Simulation summary

- TiCrMn2 [P4/mmm]: r2SCAN meta-GGA avg. Im ε_inter for λ from 800 to 2500 nm 21
- SrPt2In2 [C2/m]: r2SCAN meta-GGA 400–700 nm absorption cross section per volume of a sphere in water in the small-particle limit 25 μm²/μm³, 700–1350 nm absorption cross section per volume of a sphere in water in the small-particle limit 5.0 μm²/μm³
- Y3Cu4Ge4 [Immm]: r2SCAN meta-GGA Bader partial charge averaged over Y sites 1.73 e, Bader partial charge averaged over Cu sites -0.42 e, Bader partial charge averaged over Ge sites -0.88 e
- YHf2Ir2 [I4/mmm]: r2SCAN meta-GGA Y-site V_zz 4.30 ×10²¹ V/m², Y-site field-gradient asymmetry parameter 0.00, Hf-site V_zz 15.6 ×10²¹ V/m², Hf-site field-gradient asymmetry parameter 0.00, size of the Hf NMR quadrupolar coupling C_Q 1274 MHz, highest zero-field quadrupole resonance frequency of the Hf nuclei 273 MHz
- Mg4NiSn [Immm]: r2SCAN meta-GGA density of states at the Fermi energy 0.24 per eV per atom
- V3MoCr2 [P4/mmm]: r2SCAN meta-GGA d ln M/d ln V 4.87, B 152 GPa
- Ca2Ni3SnGe [Pmma]: r2SCAN meta-GGA number of 4s electrons per germanium atom in filled states 1.6, E_F-referenced center of mass of the occupied Ge 4s partial DOS -8.76 eV, number of 4p electrons per germanium atom in filled states 3.7, E_F-referenced center of mass of the occupied Ge 4p partial DOS -2.60 eV
- Rb2CuCr4O14·2H2O [P-1]: r2SCAN meta-GGA pressure coefficient of the band gap dE_g/dP -96.9 meV/GPa, theoretical volumetric deformation potential of the energy gap 1.55 eV, theoretical dE_g^dir/d ln V 1.60 eV, B 16.0 GPa
- KTl2NpBr6 [P21/c]: HSE06 hybrid DFT theoretical lowest direct bandgap 3.70 eV
- Zr6NiAu2 [P-62m]: r2SCAN meta-GGA theoretical band-gap energy 0.0 eV
- LaCuPBr [R-3m]: r²SCAN+rVV10 valence-band hole effective mass within the ab plane 2.8 m0, hole effective mass along c 30 m0
- Cs3TlW2S8 [P-3m1]: r²SCAN+rVV10 mean Bader basin volume V_Bader of Cs 39.4 Å^3, mean Bader basin volume V_Bader of Tl 28.7 Å^3, mean Bader basin volume V_Bader of W 15.3 Å^3, mean Bader basin volume V_Bader of S 35.5 Å^3
- Cu3SbSe4 [P-43m]: r2SCAN meta-GGA (remark: metallic, and in good metals electrons carry most of the heat) Pugh's ratio B/G 3.07, P-wave velocity V_P 4.04 km s⁻¹, shear sound velocity 1.93 km s⁻¹, average sound velocity 2.17 km s⁻¹, Debye temperature 228 K, κ_ph,min 0.55 W/m-K [experiment: Cu3SbSe4 (I-42m): longitudinal speed of sound = 3 km/s (298 K, ultrasound), transverse speed of sound = 1.8 km/s (298 K, ultrasound), mean speed of sound = 2.256 km/s (polycrystal, 96.6% dense, 295 K, from measured longitudinal and transverse sound velocities), Debye temperature = 238 K (polycrystal, 96.6% dense, from elastic constants, from sound velocities measured at room temperature)]
- Ti10MnSb5 [I422]: r2SCAN meta-GGA Mn-site V_zz 2.83 ×10²¹ V/m², Mn-site field-gradient asymmetry parameter 0.00, size of the Mn NMR quadrupolar coupling C_Q 22.6 MHz, highest zero-field quadrupole resonance frequency of the Mn nuclei 6.78 MHz
- FeSb2F8 [P-1]: HSE06 hybrid DFT theoretical lowest direct bandgap 3.97 eV, theoretical E_g (with SOC) 3.88 eV
- C15H11NO2S6 [P-1]: r²SCAN+rVV10 energy separation between the two highest valence bands 0.10 eV